spinel CdAl2O4 (Fd-3m), at 4 GPa by CHGNet 0.3.0 (machine-learned potential) => volume per atom 10.6 Å³ per atom
tetragonal CdCuTiSe₄ (I4̄) by SG4 => volume per atom 24.1 Å³ per atom
wurtzite-kesterite Ag₂ZnSiS₄, +0.5% [001] uniaxial strain by GGA-PBEsol => volume per atom 20.2 Å³ per atom
NbIrCuAl (P4/nmm) by PET-OMAD-S (machine-learned potential) => volume per atom 14.2 Å³ per atom
trigonal Ba₂MnZnO₂SeS (P3m1), without spin polarization by r²SCAN => volume per atom 21.2 Å³ per atom
tetragonal Ru₂CoNiAl₄ (P4/mmm) by GGA-PBEsol => volume per atom 12.4 Å³ per atom
tetragonal TaMnRh₆ (P4/mmm) by r²SCAN => volume per atom 14.2 Å³ per atom
trigonal Ni₅CuIn₉ (P31m) by HSE12s => volume per atom 17.8 Å³ per atom
L12 TiPd3 (Pm-3m) by MACE-MPA-0 (machine-learned potential) => volume per atom 15.1 Å³ per atom; vs experiment: volume 13.94 Å³/atom (diffraction)
trigonal YAgMo₂O₈ (silver yttrium molybdate) (P3̄m1) by PET-MAD-S 1.6+D3(BJ) (machine-learned potential) => volume per atom 16.6 Å³ per atom
tetragonal ordered Na₀.₅Li₀.₅Sn₂Cl₅ (I422), pressure: 4 GPa by PET-MAD-S 1.6 (machine-learned potential) => volume per atom 22.7 Å³ per atom
monoclinic SrPb₅Te₆ (C2/m), +1.5% (001) biaxial strain by GGA-PBEsol => volume per atom 34.4 Å³ per atom